Computed values

tetragonal Sn3IrLa in I4mm; r²SCAN; average volume per atom 25.3 A^3/atom
rhombohedral ordered SrTe0.25S0.75 in R-3m; r2SCAN+rVV10; average volume per atom 29.4 A^3/atom
MgPdSn2 in Cmcm; r²SCAN; average volume per atom 21.6 A^3/atom
Ta5SnB2 in I4/mcm; r²SCAN; average volume per atom 15.1 A^3/atom
NbFeGe in Pnma; r²SCAN; average volume per atom 14.8 A^3/atom
tetragonal Pd2Ti2Hf in I4/mmm; r²SCAN; average volume per atom 16.7 A^3/atom
Cs2CeSm2S6 in C2/m; r2SCAN+rVV10; average volume per atom 32.2 A^3/atom
tetragonal Ag3Cl2F in I4/mmm; r²SCAN; average volume per atom 19.3 A^3/atom
AcCuSeS in P21/c; r²SCAN; average volume per atom 23.4 A^3/atom
monoclinic Y2LaCaSb4 in P2/m; r2SCAN+rVV10; average volume per atom 31.6 A^3/atom
triclinic Mn3O4F2 in P-1; r2SCAN+U; average volume per atom 10.2 A^3/atom
rhombohedral CdNaF3 in R3c; r²SCAN; average volume per atom 14.2 A^3/atom
Na3BiSc2Te6 in C2/m; r2SCAN+rVV10; average volume per atom 29.8 A^3/atom
monoclinic Ni3CoCr2 in P2/c; r²SCAN; average volume per atom 11.3 A^3/atom
hexagonal Sn6Sr2Ba in P6/mmm; r²SCAN; average volume per atom 34.1 A^3/atom
orthorhombic PdNi2P in Cmcm; r²SCAN; average volume per atom 11.8 A^3/atom
tetragonal GaNbAu2 in P4/mmm; r²SCAN; average volume per atom 17.1 A^3/atom
tetragonal Pd9Sc2Y in P4/mmm; r²SCAN; average volume per atom 16.2 A^3/atom
monoclinic Zn3CoZr in P21/m; r²SCAN; average volume per atom 15.2 A^3/atom
tetragonal MnKCl2F in P4/mmm; r2SCAN+U; average volume per atom 21.7 A^3/atom
tetragonal RhRuYP2 in I-4m2; r²SCAN; average volume per atom 15.4 A^3/atom
orthorhombic CuPt2Ca2 in Immm; r²SCAN; average volume per atom 20.3 A^3/atom
monoclinic AgPd4S in C2/c; r²SCAN; average volume per atom 16.0 A^3/atom
calcite-type SrCO3; r²SCAN; average volume per atom 14.4 A^3/atom [measured: SrCO3 (Pnma): volume = 12.76 Å³/atom (diffraction)]
K4FeO4 in P-1; r2SCAN+U; average volume per atom 18.3 A^3/atom
trigonal AlMnTlF6 in P312; r2SCAN+U; average volume per atom 16.2 A^3/atom
monoclinic TiCuNaSe3 in P21/m; r²SCAN; average volume per atom 20.9 A^3/atom
Mg5Tl2 in Ibam; r²SCAN; average volume per atom 22.9 A^3/atom
La3Ga2Si3 in Cmcm; r²SCAN; average volume per atom 23.7 A^3/atom
Ti4MoGe3 in I4/mcm; r²SCAN; average volume per atom 15.7 A^3/atom
tetragonal CrCdRb2Cl6 in I4/mmm; r2SCAN+U+rVV10; average volume per atom 26.4 A^3/atom
triclinic Pd2Sr13 in P-1; r²SCAN; average volume per atom 50.0 A^3/atom